r2SCAN+rVV10 run on NiGeSb (Pbca) finished: bulk modulus K = 113 GPa
r²SCAN run on TiMo4 (I4/m) finished: weighted surface energy γ̄ (Wulff shape) = 2.96 J/m², equilibrium crystal shape (ECS) flatness = 1, elongation of the equilibrium morphology = 1, sphericity of the equilibrium crystal shape = 0.96, E_form (5 nm NP) = 0.243 eV per atom
r²SCAN run on MgAg2In (Fm-3m) finished: shear modulus G = 27 GPa, elastic modulus (E) = 73 GPa
GGA-PBEsol run on Al4SiO8 (C2/m) finished: formation energy from the elements = -2.99 eV per atom
the study of a defect in HSE06 (with r2SCAN+rVV10's lattice and size correction) run on ReTe2 (P-1), tungsten incorporated on the tellurium sublattice (WTe) finished: HSE06 donor ionization energy = 0.50 eV, defect acceptor ionization energy EA − EV calculated with HSE06 = 0.83 eV, HSE06 energy separation between the deepest defect level and the nearest band edge = 0.36 eV
r²SCAN run on Nd5AsS4 (I4/m) finished: shear modulus G = 45 GPa, elastic modulus (E) = 116 GPa
RPBE run on (0001)-oriented Sc10In3Te3 surface (P-62m) finished: adsorption energy of atomic hydrogen at the GGA-RPBE level = -1.11 eV, OH adsorption energy (RPBE) = -2.22 eV, ΔE_H* − ΔE_OH* from RPBE = 1.12 eV
HSE run on α-Si3N4 finished: theoretical Eg (direct) = 6.21 eV; vs experiment: optical gap 5.6 eV (powder, diffuse reflectance edge)
r2SCAN+rVV10 run on Ce2NiRh3 (R-3m) finished: formation energy from the elements = -0.67 eV per atom
the study of adsorption in HSE06+D4 (starting from r2SCAN's structures) run on (112)-oriented YCuGa3 surface (I-4m2) finished: ΔE_S* (HSE06+D4) = -1.83 eV
r²SCAN run on Ti2ZnAl (P4/mmm) finished: shear modulus G = 73 GPa, elastic modulus (E) = 182 GPa
r2SCAN+rVV10 run on (201)-oriented K2Te3 surface (Pnma) finished: E_surf = 0.26 J/m²